First-principles data

compound; space group; case; functional; result; measured
AlAuTi; P6̄m2; -; r2SCAN; "maximum on-site magnetic moment 0.52 μB; μ_0M_s 0.00 T; absolute spin polarisation at the Fermi level 0.0 %; energy change from FM to the most stable non-FM ordering -15 meV per magnetic atom"; -
AlCdGaTe₄; I4̄; -; HSE06; "calculated minimum direct energy gap 2.07 eV; mass per unit volume 5.19 g cm⁻³"; -
As₂CdMg₂; P3̄m1; -; HSE06; calculated minimum direct energy gap 1.12 eV; -
half-Heusler NiSbZn; -; -; r2SCAN; "mass per unit volume 8.03 g cm⁻³; energy relative to the most stable decomposition products -29 meV atom⁻¹; cohesion energy 3.13 eV/atom; DOS at the Fermi level 0.36 per eV per atom"; -
GeLiSb; F4̄3m; -; LDA; formation energy -0.1 eV/atom; -
Br₃Lu; R3̄; -; HSE06+D3; "calculated minimum direct energy gap 5.39 eV; mass per unit volume 5.42 g cm⁻³; energy relative to the most stable decomposition products -378 meV atom⁻¹"; density = 5.17 g/cm³ (rhombohedral)
B₄FeLu; Cmmm; -; r2SCAN; "G-modulus 196.3 GPa; modulus of elasticity 448 GPa"; -
glaserite-type K₃LuO₈V₂; -; -; r2SCAN; "high-frequency dielectric constant 3.22; min. optical phonon freq. (Γ point) 35 cm^-1; highest Γ-point phonon frequency including LO–TO splitting 1011 cm^-1"; -
Cs2PoSe3; Cm; wavelength: 2090; at 2090 nm, r2SCAN carried to HSE06's gap by Miller's rule; "max. d_eff (phase-matched, λ = 2090 nm) 8.27 pm/V; phase-matched figure of merit d_eff²/n³ at 2090 nm 6.92 pm²/V²; d_powder(2090 nm) 54.20 pm/V; largest nonlinear optical coefficient d at 2090 nm with all waves polarised in the same direction 125.38 pm/V"; -
ClLiMgS; Pmc2₁; -; r2SCAN; "maximum thickness-extensional electromechanical coupling k_t² 7.8 %; maximum longitudinal piezoelectric strain coefficient 15.0 pC/N; maximum longitudinal piezoelectric constant e33 0.50 C m⁻²; highest e31,f of a substrate-clamped film 0.46 C m⁻²; largest g33 over all crystal orientations 242.0 mV m/N; maximum piezoelectric energy-harvesting FOM (e31,f)²/(ε_0ε_r) 3.7 GPa"; -
NSr₂; R3̄m; -; r2SCAN; "ρph(300 K) along the best-conducting direction (r2SCAN) 5.82 uOhm cm; ρ_max/ρ_min over crystal directions in r2SCAN 16.37; phonon contribution to the resistivity at 77 K (Ziman formula, r2SCAN meta-GGA) 1.16 uOhm cm; temperature coefficient of resistivity (TCR) due to electron-phonon scattering at 300 K, calculated with r2SCAN 0.38 % per K; Drude relaxation time at 300 K (r2SCAN) 84.7 fs; Drude plasma frequency calculated with r2SCAN 2.61 eV"; -
Br₃GaMg; R3̄; -; HSE06; calculated minimum direct energy gap 4.03 eV; -
LaNb₃Pb; P4/nmm; -; anisotropic Eliashberg theory in r2SCAN; anisotropic Eliashberg Tc (r2SCAN) 5.3 K; -
AuScSi; P6̄m2; element: Au; r2SCAN, harmonic; "r2SCAN-calculated lowest optical vibrational frequency at Γ (minus sign for imaginary modes) 86 cm^-1; frequency of the top phonon branch at Γ at the r2SCAN level, ignoring LO-TO splitting 323 cm^-1; lowest cell-doubling phonon frequency (r2SCAN, negative if imaginary) 63 cm^-1; r2SCAN imaginary soft-mode frequency (most negative value, 0 if none) 0 cm^-1; ω_max (r2SCAN) 379 cm^-1; r²SCAN mean phonon frequency 193 cm^-1"; -
Be2VO3F3; C2; -; r2SCAN, of the electrons alone, at long wavelengths; "refractive index 1.548; birefringence 0.113"; -
CaPdSi₃; I4mm; -; PBEsol; cell volume per atom 17 Å³ per atom; -
Ga₂NbS₂; R3m; -; LDA; "mass per unit volume 5.35 g cm⁻³; DOS at the Fermi level 0.32 per eV per atom"; -
MgRh2; Fd-3m; -; r2SCAN; "mass per unit volume 8.06 g cm⁻³; energy relative to the most stable decomposition products 82 meV atom⁻¹; cohesion energy 4.45 eV/atom; DOS at the Fermi level 0.94 per eV per atom"; -
CrSb2S4I; C2/m; -; r2SCAN+rVV10; "maximum on-site magnetic moment 2.77 μB; μ_0M_s 0.00 T; energy change from FM to the most stable non-FM ordering -2 meV per magnetic atom"; -
B₄NdRh₂Ru₂; P4̄; -; PBEsol; formation energy -0.5 eV/atom; -
ILaO; P4/nmm; -; r2SCAN+D4; net magnetic moment μ 0.0 μB/atom; -
O₂Te; P2₁/c; -; r2SCAN+rVV10; formation energy -1.0 eV/atom; O2Te (P41212): formation enthalpy = -77.1 kcal/mol (298 K)
Ac2GeF2; P-3m1; -; r2SCAN; formation energy -2.8 eV/atom; -
As₂Pt; Pa3̄; -; r2SCAN; cell volume per atom 18 Å³ per atom; volume = 17.70 Å³/atom (diffraction)